Task: estimate the r²SCAN result for La2MnFeSi4 (space group Amm2).
Answer: average QTAIM charge of La 1.45 e, average QTAIM charge of Mn 0.35 e, average QTAIM charge of Fe -0.09 e and average QTAIM charge of Si -0.79 e

Q: What does r2SCAN shifted to the HSE06 gap give for AsCrS (space group Pca21)?
A: The a-axis refractive index at 589 nm is 4.36, the b-axis refractive index at 589 nm is 4.32 and the real part of the refractive index for E ∥ c at 589 nm is 4.36.

Q: What does r2SCAN+U+rVV10 give for FeH4KO14P4 (space group P-1)?
A: The effective density of states in the valence band at room temperature is 1.1e+21 cm^-3 and the splitting between the top valence band and the next same-spin band is 0.12 eV.

Task: estimate the r2SCAN shifted to the HSE06 gap result for lead selenite (PbSeO3) (space group P21/c).
Answer: RI (long-wavelength limit) 2.08, electronic contribution to the dielectric constant 4.32, index of refraction at 589 nm 2.13, long-wavelength birefringence 0.064, optical birefringence at 589 nm 0.065 and νd 27
Experiment gives PbSeO3 (P21/m) a refractive index of 2.14 (mineral optics).